DFT results

1. AgInTe2 (Amm2): MACE-MPA-0 (machine-learned potential) bulk modulus 33 GPa; vs experimental value: AgInTe2 (chalcopyrite, I-42d): bulk modulus 29.6 GPa
2. Cs2NaVClF5 (I4mm), alternating spin-up and spin-down (110) planes: HSEsol net magnetic moment 0.00 μB/atom
3. CoNiSn (F-43m): PET-OMat-S (machine-learned potential) (remark: not the ground state) volume 16.0 Å³/atom; vs experimental value: CoNiSn (P63/mmc): volume 12.76 Å³/atom (diffraction)
4. VPd5 (Cmmm), (100)-plane biaxial strain: -1.6%: MEAM (force field) energy relative to the unstrained cell 4.525 meV/atom, mean in-plane stress, positive in tension -3.196 GPa
5. BaRuGeO6 (P312): vdW-DF-C09 calculated band gap 0.00 eV
6. Cd2SnPbPAs3 (P1), (001)-plane biaxial strain: +2%: PBEsol calculated band gap 0.00 eV
7. Pt5Ni7 (C222): MEAM (force field) lowest optical phonon at the zone centre (negative if imaginary) 68.13 cm⁻¹
8. W2MoSiC4 (P3m1), ordered, space group P3m1, 30% unlike pairs: HSE06 (remark: doubtful: it includes the strain energy of another functional's geometry) formation energy 0.46 eV/atom